Compound; Symmetry; System; Functional; Remark; Result; experimental value
Bi₂PtNiO₈; No. 10; -; r2SCAN meta-GGA; -; net magnetic moment μ 0.14 μ_B/atom; -
Nd₃GeN; No. 221; -; r2SCAN meta-GGA; -; enthalpy of formation -1.14 eV per atom; -
K2AgBr7; I4/mmm; -; MS1; -; average electron effective mass 0.33 m0; -
AlScCu₂O₄; No. 166; -; MS-B86bl; doubtful: it includes the strain energy of another functional's geometry; enthalpy of formation -2.05 eV per atom; -
Fe₂CoSe₄; No. 12; -; DFT (PBEsol); -; volume 15.3 Å³ per atom; -
Zn₃HgBeSe₅; No. 44; -; r2SCAN meta-GGA; -; hole effective mass (harmonic mean over directions) 0.299 m0; -
NaCaSb; F-43m; -; DFT (PBEsol); -; "energy at which optical absorption first reaches 10 per micrometre 2.018 eV; reflectance R at λ = 589 nm 34.72 %; index of refraction at 589 nm 3.751; extinction coefficient k at 589 nm 0.643; index of refraction at 193 nm 0.902; extinction coefficient k at 193 nm 1.493"; -
Ni₃PtSi₄; No. 36; shear strain of +2.25% between the [100] and [010] directions; r2SCAN meta-GGA; -; computed bandgap energy 0.00 eV; -
RuHfBr₆; No. 162; -; DFT-LDA; -; lowest ω_opt(Γ) (< 0 if imaginary) -35.01 cm⁻¹; -
SrGeOSe₂; No. 19; -; HSE06 hybrid DFT; -; "computed direct band gap 3.442 eV; hole effective mass (harmonic mean over directions) 0.765 m0"; band gap = 3.16 eV (UV-vis diffuse reflectance)
Al₆NiRh₃; No. 38; -; HSE06 hybrid DFT; doubtful: it includes the strain energy of another functional's geometry; enthalpy of formation -0.94 eV per atom; -
antimony trioxide (Sb₂O₃); No. 186; P = 12 GPa; B1WC; -; computed bandgap energy 1.56 eV; Sb2O3 (senarmontite, Fd-3m) at ambient pressure: band gap = 4.2 eV
AgEuTeF; No. 129; -; SevenNet-l3i5 (machine-learned potential); without LO-TO splitting; top zone-centre optical mode 235 cm⁻¹; -
V₃S₄Se₂; No. 156; -; MS0; -; net magnetic moment μ 0.33 μ_B/atom; -
Ta5Ni; Cmmm; -; PET-OMat-S (machine-learned potential); -; lowest ω_opt(Γ) (< 0 if imaginary) 91.55 cm⁻¹; -
In₂NiO₄; No. 74; -; MACE-MPA-0 (machine-learned potential); without LO-TO splitting; top zone-centre optical mode 614 cm⁻¹; -
TaGeW2Si2; Amm2; at 5 GPa; r2SCAN meta-GGA; -; "distance from germanium to the furthest atom in its first coordination sphere 3.330 Å; relative volume variation -2.320 %"; -
MnCd₄S₄Se; No. 82; collinear AFM, moments changing sign from one (110) plane to the next; r2SCAN meta-GGA; -; "largest single-site spin moment (m_max) 4.371 μ_B; total energy relative to the ferromagnetically initialized calculation -1.41 meV per Mn atom"; -
Mn2Ti3AlS8; R-3m; -; HSE06 hybrid DFT; doubtful; computed bandgap energy 1.41 eV; -
In₃Sc₄N₇; No. 139; P = 3 GPa; DFT (PBEsol); -; average electron effective mass 0.28 m0; -
tungsten disulfide (WS₂); No. 187; P = 4.5 GPa; rVV10; -; hole effective mass (harmonic mean over directions) 0.808 m0; WS2 (single layer, P63/mmc): hole mass = 0.4 m_e (monolayer, film, 110 K, ARPES)
Zr2Cr2CN3; Imm2; no spin; TM; -; computed bandgap energy 0.00 eV; -
Ni₅VAs; No. 123; -; HSE06 hybrid DFT; -; "N(E) within ~0.2 eV of EF 0.256 states/eV per atom; spin polarisation near the Fermi level 50.29 %; largest single-site spin moment (m_max) 1.667 μ_B"; -
AlW₆Nb; No. 123; -; MACE-MPA-0 (machine-learned potential); -; "elastic stiffness c44 95.78 GPa; νH 0.349; longitudinal acoustic velocity (polycrystalline average) 5.241 km s⁻¹; S-wave velocity of the polycrystalline material 2.523 km s⁻¹; Debye temperature from elastic constants 334.4 K"; -
Pd₈PtLa₃; No. 166; -; r²SCAN+SOC; -; N(E) within ~0.4 eV of EF 0.505 states/eV per atom; -
Sr3Fe3Si2SbO14; P321; spins up-up-down; r²SCANh; -; net magnetic moment μ 0.22 μ_B/atom; -
Cu₅AgNi₂; No. 12; +1% (010) biaxial strain; DFT (PBEsol); doubtful; E(ε) − E(0) 1.958 meV atom⁻¹; -
MoNbB₂; No. 38; constrained to the CrMoB₂ lattice; DFT (PBEsol); -; computed bandgap energy 0.00 eV; -
C₂H₄S₂; No. 33; P = 4.5 GPa; HISS; -; computed bandgap energy 3.05 eV; -
orthorhombic tungsten trioxide; No. 60; uniaxial [001] strain of +1.2%; PET-OMat-S (machine-learned potential); doubtful; "E(ε) − E(0) 1.862 meV atom⁻¹; stress along the uniaxial loading direction (positive for tension) 3.084 GPa"; -
ZrCdN₂; No. 141; -; BEEF-vdW; -; Debye temperature from elastic constants 459.4 K; -
NiLaO₆Cl; No. 149; -; HSE06 hybrid DFT; not the ground state; "crystal density 5.157 g/cm^3; average nearest-neighbor distance 1.782 Å; lattice parameter along the a axis 4.953 Å; cell length c 4.987 Å; mean distance d_avg of the 6 nearest atoms from the Cl site 1.658 Å"; -